First-principles data

We ran HSEsol+SOC on beta-wolfram (ε_[110] = +0.5%, uniaxial) and found that its volume per atom is 16 Å³/atom. In experiments on unstrained W (Pm-3n), the volume is 16.42 Å³/atom (diffraction).
We ran DFT-HSE06 on CdHg₄MgTe₆ [P3m1] (+1.5% (0001) biaxial strain, out-of-plane dimension fixed) and found that its calculated bandgap is 0.3 eV.
When AuLaPdZn [R3m] is calculated with DFT-HSE06, the elastic Debye temperature θ_D is 210.3 K.
We ran WC on AsBa₂I [R3̄m] and found that its calculated direct gap E_g,dir is 1.182 eV.